Calculated properties

formula, symmetry, functional, remark, computed energy band gap [eV], measured
MnGaRuO6, P42nm, r²SCAN, -, 0.0, -
HgMg2F6, "Pnma, no. 62", HSE, -, 5.3, -
Co4Fe3Si, "Im-3m, no. 229", r²SCAN, -, 0.0, -
Zn2P2S6, C2/m, r²SCAN+rVV10, -, 2.5, band gap 3.5 eV
W2CCl2, "P-3m1, no. 164", HSE, -, 0.9, -
Cs5AuTe2, Cmcm, GGA-PBE, -, 1.6, -
elpasolite ScKRb2F6, "Fm-3m, no. 225", HSE, -, 8.7, -
NaCsSiF6, "F-43m, no. 216", HSE, -, 9.3, -
Cs3Sb7, R3m, HSE06 with spin-orbit coupling, -, 1.1, -
VTi2O6, "P42/mnm, no. 136", GGA-PBE, -, 0.0, -
Cs2NaSbF6, Fm-3m, HSE, -, 5.5, -
TmPtSi, Pnma, GGA-PBE, 4f levels left out, 0.0, -